First-principles data

1. Cs3SbO [P-4m2]: r²SCAN+rVV10 total magnetic moment per atom 0.0 μ_B/atom
2. ordered AuIn0.5Al1.5 [#166]: r2SCAN meta-GGA D_calc 8.43 g/cc, ΔE vs. competing phases 24 meV/atom, crystal binding energy relative to isolated atoms 3.75 eV/atom, DOS at the Fermi level 0.27 per eV per atom
3. (110) KAlTe2 surface [#122]: r²SCAN+rVV10 VBM depth below vacuum 5.2 eV
4. Cs2SrTi2O6 [#139]: r2SCAN meta-GGA shear modulus 32 GPa, Young's modulus 80 GPa
5. (0001) LiSc3Sb2Te2 surface [#166]: r2SCAN meta-GGA workfunction 3.4 eV
6. (001) ordered ReGa0.5Al0.5 surface [#99]: r2SCAN meta-GGA surface energy σ 1.7 J/m2
7. AlNbO4 (aluminum niobate) [#109]: r2SCAN meta-GGA D_calc 4.93 g/cc, ΔE vs. competing phases 58 meV/atom, crystal binding energy relative to isolated atoms 6.60 eV/atom
8. RbIr4Al3Sb [#129]: HSE06 hybrid DFT calculated bandgap 0.0 eV
9. (10-17) Ta20N19 surface [#166]: r2SCAN meta-GGA surface energy σ 3.0 J/m2
10. Ti8O15 [#12]: r2SCAN meta-GGA total magnetic moment per atom 0.0 μ_B/atom
11. CuGaI4 [#82]: r2SCAN meta-GGA calculated bandgap 2.0 eV
12. CaSnF6 [#163]: r²SCAN+rVV10 energy separation to the next conduction band at the CBM 1.08 eV, smallest separation ΔE_min to the next band for near-edge hole states 0.00 eV, mh* along the lightest direction 34.53 m0, maximum eigenvalue of the hole effective-mass tensor 44.42 m0, magnitude of the exchange splitting of the valence band edge 0.00 eV, energy separation to the next band at the valence band maximum 0.00 eV
13. (111) Li4Cu2AlSn2BS10 surface [#17]: r2SCAN meta-GGA surface energy σ 0.5 J/m2
14. Ge6N7 [P6/m]: r2SCAN meta-GGA shear modulus 33 GPa, Young's modulus 83 GPa
15. Y2BiO2 [#139]: r2SCAN meta-GGA shear modulus 37 GPa
16. ordered Mg0.25Cd0.75Te [#121]: HSEsol V/N 34 A^3/atom
17. La3Tm2Ru2 [C2/c], (100) surface: r2SCAN meta-GGA surface energy σ 0.7 J/m2
18. GeSi5C6 [#157]: HSE06 hybrid DFT calculated direct gap Eg^dir 3.20 eV
19. KSc2O2N [#164]: r²SCAN+rVV10 E_form -2.8 eV/atom
20. (150) Al8As6S3 surface [#36]: r²SCAN+rVV10 surface energy σ 0.8 J/m2
21. Cd16Zn15InPTe31 [Cm], (010) surface: r2SCAN meta-GGA surface energy σ 0.3 J/m2
22. RbBa3TaO6 [#167]: HSE06 hybrid DFT calculated bandgap 5.1 eV
23. RbW2O6 [#51]: r2SCAN meta-GGA V/N 14 A^3/atom
24. Pt14CuGe [#12], spin-restricted: r2SCAN meta-GGA V/N 15 A^3/atom
25. Ag14Hg6TcSi7O28 [#5]: r2SCAN meta-GGA D_calc 7.26 g/cc, ΔE vs. competing phases 143 meV/atom, crystal binding energy relative to isolated atoms 4.13 eV/atom, DOS at the Fermi level 0.05 per eV per atom
26. MoTeO6 [#2]: r2SCAN meta-GGA shear modulus 86 GPa, Young's modulus 191 GPa
27. Pb3Er8Bi5Te24 [Cm]: r²SCAN+rVV10 K0 32 GPa
28. CaF2 [Pnma]: HSE06 hybrid DFT calculated direct gap Eg^dir 10.14 eV [experiment: CaF2 (Fm-3m): smallest direct gap = 12.1 eV (far-UV reflectance)]
29. HgScInSnS6 [P2/c]: r²SCAN+rVV10 E_form -0.9 eV/atom
30. (30-32) hexagonal Pd2Ge surface: r2SCAN meta-GGA workfunction 4.7 eV
31. Mg11InSe4S8 [#1]: r²SCANh calculated bandgap 1.3 eV
32. Al2SnTe [#122]: HSEsol E_form -0.2 eV/atom